r2SCAN gives tetragonal GaAsS4 (space group I-4, tetragonal) (at 1.5 GPa) (remark: without LO-TO splitting) an ω_max(Γ) of 415 1/cm. r2SCAN gives beta-tin (+1.6% biaxial strain in the (100) plane, other dimensions held) (remark: without LO-TO splitting) an ω_max(Γ) of 118 1/cm. Measurements on unstrained Sn (beta-Sn, body-centred tetragonal, I41/amd) find a highest zone-centre phonon of 125.1 cm⁻¹ (300 K, Raman scattering). r2SCAN predicts that rhombohedral KB2TaO6 (space group R-3, rhombohedral) has a crystal density of 4.475 g/cm3, an average nearest-neighbor distance of 1.574 Å, an a of 5.064 Å, a lattice parameter c of 16.93 Å and a ⟨d⟩ from the Ta site to its 6 NNs of 1.973 Å. PBEsol predicts that orthorhombic Lu3TaO7 (space group C2221, orthorhombic) has a frequency of the lowest Γ-point optical mode (negative values denote imaginary frequencies) of 63.94 1/cm. r2SCAN gives YScNi2Al4 (space group Amm2) a λe-ph of 0.304 and a mean free path le of conduction electrons at 300 K of 8.899 nm. r2SCAN gives tetragonal MnAlSi (space group I4/mmm, tetragonal) (on the lattice of MnGaSi) a computed E_gap of 0.00 eV. HSE06 gives orthorhombic Sr2IrGe (space group Amm2, orthorhombic) a computed E_gap of 0.00 eV. MACE-MPA-0 (machine-learned potential) predicts that rhombohedral Sc2Rh3Ge (space group R-3m, rhombohedral) has an E_form of -0.88 eV atom⁻¹. PBEsol predicts that tetragonal Hf2ZrRh (space group P4/mmm, tetragonal) has an E_form of -0.45 eV atom⁻¹. r2SCAN predicts that orthorhombic KSnH (space group Ama2, orthorhombic) has a directionally averaged hole effective mass (harmonic mean) of 0.486 m₀. r2SCAN gives alpha-gallium nitride (-2.4% uniaxial strain along [1-100]) (remark: without LO-TO splitting) an ω_max(Γ) of 701 1/cm. Measurements on unstrained GaN (P63mc) find a highest zone-centre phonon of 692 cm⁻¹ (300 K, inelastic x-ray scattering). r2SCAN gives tetragonal Ca5S4Se (space group I4/mmm, tetragonal) a B0 of 59 GPa. LDA predicts that trigonal InAlPAs (space group P3m1, trigonal) has an atomic volume of 23.6 Å³ per atom. r2SCAN predicts that BaCa3Se4 (space group P4/mmm) (at 6 GPa) has a frequency of the lowest Γ-point optical mode (negative values denote imaginary frequencies) of 45.58 1/cm, a mean clamped-ion dielectric constant of 5.278, a n∞ (orientational average) of 2.297 and a linear birefringence (e-ray index minus o-ray index) of 0.001. LDA predicts that PbCaS2 (space group R-3m) has a computed E_gap of 1.51 eV. optB88-vdW predicts that cubic LiScRhSb (space group F-43m, cubic) has a shear modulus (VRH average) of 50.37 GPa, an E_VRH of 130.4 GPa, a single-crystal elastic constant C11 of 146.2 GPa, a single-crystal elastic constant C12 of 85.61 GPa and a single-crystal elastic constant C44 of 70.81 GPa. r2SCAN+D3(BJ)-ATM gives cubic Ag4Cl3Br (space group Pm-3m, cubic) an ε(0) of 11.2. r2SCAN predicts that tetragonal VCuPd2 (space group I-4m2, tetragonal) has a computed E_gap of 0.00 eV. r2SCAN predicts that orthorhombic Li3VS2Se2 (space group Cmm2, orthorhombic) has an atomic volume of 27.6 Å³ per atom. PBE0 gives cubic LiZrPdGa (space group F-43m, cubic) (on the lattice of LiZrPdAl) a computed direct band gap of 2.233 eV. PBEsol gives tetragonal LiYS2 (space group I41/amd, tetragonal) (+1.6% biaxial strain in the (001) plane, other dimensions held) an ε(0) of 22.5. PBEsol predicts that trigonal SnSbAsO6 (space group P312, trigonal) (remark: without LO-TO splitting) has an ω_max(Γ) of 649 1/cm. optB88-vdW predicts that TaCuGe (space group P4/nmm) has a D(E) averaged from about 0.2 eV below to about 0.2 eV above EF of 0.208 states/eV per atom. HSE06 predicts that triclinic Pt10SnGe (space group P-1, triclinic) has a D(E) averaged from about 0.4 eV below to about 0.4 eV above EF of 0.462 states/eV per atom. SevenNet-l3i5+D3(BJ) (machine-learned potential) gives CdN6 (space group C2) (-1.2% uniaxial strain along [100]) an atomic volume of 13.6 Å³ per atom. MACE-MPA-0 (machine-learned potential) gives triclinic BaSrB2O5 (space group P1, triclinic) a B0 of 65 GPa. PET-OMat-S (machine-learned potential) gives monoclinic CaSn5Te6 (space group C2/m, monoclinic) an E_form of -0.51 eV atom⁻¹. optB88-vdW gives rhombohedral TaZrC2 (space group R3m, rhombohedral) a D(E) averaged from about 0.2 eV below to about 0.2 eV above EF of 0.474 states/eV per atom and an average Fermi velocity of 3.595 10⁵ m/s. LDA predicts that rhombohedral MgPb3SnS5 (space group R3m, rhombohedral) (-1.2% uniaxial strain along [0001]) has an atomic volume of 22.8 Å³ per atom. mTASK predicts that Ga3AlP2As2 (space group R3m) (+3% biaxial strain in the (11-20) plane, other dimensions held) has a computed direct band gap of 1.785 eV. HSE06 predicts that hexagonal ZrAgGa (space group P-6m2, hexagonal) has a D(E) averaged from about 0.2 eV below to about 0.2 eV above EF of 0.455 states/eV per atom and an average Fermi velocity of 5.053 10⁵ m/s. r2SCAN+D3(BJ) predicts that monoclinic AgAuS (space group P21/m, monoclinic) (+2% biaxial strain in the (100) plane, other dimensions held) has a computed direct band gap of 0.590 eV.